Simulation summary

crystal & space group & system & method & remark & computed band gap [eV] & measured \\
\hline
(11-20)-oriented trigonal ordered In0.75Al0.25As surface & P3m1 & 8.4 Å film & PBEsol & - & 1.28 & - \\
CoGa2Al6 & Immm & (110) surface, 13.5 Å film & HSE06 & - & 0.00 & - \\
CaZnO2 & P3121 & (10-10) surface, 11.0 Å film & PBEsol+D3(BJ) & - & 2.40 & - \\
(010)-oriented monoclinic Pb3S2Se surface & C2/c & 19.0 Å film & sX-LDA & - & 0.34 & - \\
(101)-oriented tetragonal BrCl2RbSr surface & P4/mbm & 7.0 Å film & HSE06 & doubtful: the cells may differ in a second way, such as a distortion that only some of them made, so their differences needn't come from the stated change & 5.41 & - \\
(10-10)-oriented hexagonal Ba2Pt3Zn6 surface & P-62m & 6.8 Å film & HSE06 & - & 0.00 & - \\
monoclinic Co3CuNi2W2 & C2 & - & r²SCAN & - & 0.00 & - \\
rhombohedral AgAu3Zn4 & R-3m & - & WC & - & 0.00 & - \\
LaFe2PN & Cmcm & (100) surface, 5.6 Å film & r2SCAN+rVV10 & - & 0.00 & - \\
(010)-oriented orthorhombic CCs surface & Pnma & 9.8 Å film & PBEsol & doubtful: the cells may differ in a second way, such as a distortion that only some of them made, so their differences needn't come from the stated change & 2.25 & - \\
(11-20)-oriented rhombohedral BaF6Pb surface & R-3 & 7.4 Å film & PBEsol & - & 3.36 & - \\
tetragonal CoIr2Mo & I4/mmm & - & PBEsol+DMFT & - & 0.00 & - \\
orthorhombic Ag2HfRb2Te4 & C222 & - & MN15 & - & 3.22 & - \\
(11-20)-oriented rhombohedral KLaS2 surface & R-3m & 12.7 Å film & mBEEF & - & 2.95 & KLaS2 (R-3m): band gap = 3.82 eV (doped, band edge in photoluminescence excitation) \\
(100)-oriented β-AgAlO2 surface & - & 5.3 Å film & HSE06 & - & 3.04 & bulk AgAlO2 (Pna21): band gap = 2.83 eV \\
(110)-oriented tetragonal GaReSi surface & P4/nmm & 11.2 Å film & mTASK & - & 0.00 & - \\